DFT results

Calculations on MgPtCuTl (F-43m) with PET-OMAD-S (machine-learned potential) (remark: without LO-TO splitting) yield a highest Γ-point phonon frequency of 236 cm⁻¹. With Tersoff (force field), we obtain for gallium(III) nitride (GaN) (remark: without LO-TO splitting) a highest Γ-point phonon frequency of 788 cm⁻¹. As measured, it has a highest zone-centre phonon of 692 cm⁻¹ (300 K, inelastic x-ray scattering). With GFN1-xTB (tight binding), we obtain for PbSiGe₆ (#82) (+3% biaxial strain in the (001) plane) (remark: without LO-TO splitting) a highest Γ-point phonon frequency of 257 cm⁻¹. Calculations on Pt₂AuCu (#123) with EAM (force field) (remark: without LO-TO splitting) yield a highest Γ-point phonon frequency of 214 cm⁻¹. Calculations on Cd3Zn2Te5 (R3m) (-1.5% uniaxial strain along [11-20]) with Stillinger-Weber (force field) (remark: without LO-TO splitting) yield a highest Γ-point phonon frequency of 268 cm⁻¹. Calculations on CuSnF₆ (#2) (-1.5% uniaxial strain along [010]) with HSE06 (remark: without LO-TO splitting) yield a highest Γ-point phonon frequency of 634 cm⁻¹. Calculations on RbKZn₂As₂ (#164) with PET-OMat-S (machine-learned potential) (remark: without LO-TO splitting) yield a highest Γ-point phonon frequency of 223 cm⁻¹. With r²SCAN, we obtain for CaTiIrIn (#216) (remark: without LO-TO splitting) a highest Γ-point phonon frequency of 269 cm⁻¹. With HSE06, we obtain for TaMoNiAl (F-43m) (remark: without LO-TO splitting) a highest Γ-point phonon frequency of 302 cm⁻¹. Calculations on trigonal Se (P3121) (+2.25% shear strain between [0001] and [1-100]) with r²SCAN+D3(BJ) (remark: without LO-TO splitting) yield a highest Γ-point phonon frequency of 234 cm⁻¹. When unstrained Se (chain-structured selenium, P3121) is measured, the highest zone-centre phonon is 236 cm⁻¹ (powder, Raman spectroscopy). Calculations on InScO₃ (#74) with r²SCAN (remark: without LO-TO splitting) yield a highest Γ-point phonon frequency of 683 cm⁻¹. With vdW-DF-cx, we obtain for Ba₂Zn₂PSbF₂ (#99) (remark: without LO-TO splitting) a highest Γ-point phonon frequency of 295 cm⁻¹. With PET-OMAD-S (machine-learned potential), we obtain for SrTiPt₂Ga (#119) (-1.5% biaxial strain in the (001) plane, other dimensions held) (remark: without LO-TO splitting) a highest Γ-point phonon frequency of 256 cm⁻¹. Calculations on Sn2GeSi9 (P3m1) (+1.2% uniaxial strain along [0001]) with PBEsol (remark: without LO-TO splitting) yield a highest Γ-point phonon frequency of 466 cm⁻¹. With PET-MAD-S 1.6+D3(BJ) (machine-learned potential), we obtain for LaFBr2 (P63/mmc) (+1.5% uniaxial strain along [11-20], other dimensions held) (remark: without LO-TO splitting) a highest Γ-point phonon frequency of 295 cm⁻¹. With GAM, we obtain for NbIrZn (P-6m2) (remark: without LO-TO splitting) a highest Γ-point phonon frequency of 266 cm⁻¹.